| Compound | Symmetry | Method | Result | observed |
|---|---|---|---|---|
| monoclinic Ru2AuO3F6 | Cm | r²SCAN | theoretical density 5.34 g cm⁻³ | - |
| tetragonal tungsten trioxide | P-421m | r²SCAN | B/G 1.91; longitudinal speed of sound 5.91 km s⁻¹; transverse sound velocity 3.28 km s⁻¹; Debye sound velocity vD 3.66 km s⁻¹; Debye temperature TD 448 K; κL,min 1.2 W/mK | WO3 (phase not stated): Debye temperature = 380 K (1 to 55 K, calorimetric, heat capacity) |
| monoclinic CdPbI2Br2 | C2/m | r²SCAN+rVV10 | me* 0.55 m₀ | - |
| orthorhombic Sn2Nb | Fddd | r²SCAN | resistivity × MFP, worst axis 27.3 ×10⁻¹⁶ Ω m² | - |
| hexagonal NiMn3Sc2 | P63/mmc | r²SCAN | mean atoms-in-molecules (AIM) charge on Sc 1.42 e; mean atoms-in-molecules (AIM) charge on Mn -0.51 e; mean atoms-in-molecules (AIM) charge on Ni -1.30 e | - |
| orthorhombic BiNi5Y12 | Immm | r²SCAN | spin contribution to the total magnetic moment with SOC 0.58 μB per formula unit | - |
| SrNb2V2O11 | Cm | HSE06 | theoretical direct band gap 3.70 eV; theoretical fundamental gap including spin–orbit effects 3.68 eV | band gap = 2.01 eV (powder, UV-vis diffuse reflectance) |
| monoclinic PdCoLi4O6 | C2 | r²SCAN+U shifted to the HSE06 gap | n(589 nm, E ⊥ ab) 2.47; refractive index for 589 nm light polarised at an angle of 6° to the a-axis 2.73; refractive index at 589 nm for light polarized at 6° to b 2.74 | - |
| monoclinic Dy2TbK3O6 | C2/m | r²SCAN | heat of formation -3.03 eV per atom | - |
| triclinic ZrCaGeO5 | P-1 | r²SCAN shifted to the HSE06 gap | optical absorption edge at 1 μm⁻¹ (direct transitions only) 5.89 eV; theoretical energy difference ΔE (absorption onset minus band gap) 0.22 eV; optical absorption edge at 10 μm⁻¹ (direct transitions only) 6.54 eV; direct-transition absorption coefficient α(589 nm) 0.00 per μm; ideal solar conversion efficiency of a 0.5 micron thick PV cell without phonon-assisted absorption 0.0 % | - |
| hexagonal Ga3IrLa3Si2 | P-62m | r²SCAN | reflectance at 450 nm 54 %; reflectance at 550 nm 54 %; reflectance at 633 nm 51 %; reflectance at 650 nm 51 % | - |
| orthorhombic TiZr | Pmc21 | r²SCAN | real relative permittivity (n² − k²) at 633 nm -1.5; imaginary part of the dielectric constant at a wavelength of 633 nm 27 | - |